Benchmark for InTeBr (P21/c)

### Volume
| source | value | notes |
|---|---|---|
| r2SCAN+rVV10 | 34.74 Å³/atom | calculated |
| DFT-PBE | 40.68 Å³/atom | calculated |
| optB86b-vdW | 34.66 Å³/atom | calculated |
| expt. | 34.31 Å³/atom | diffraction |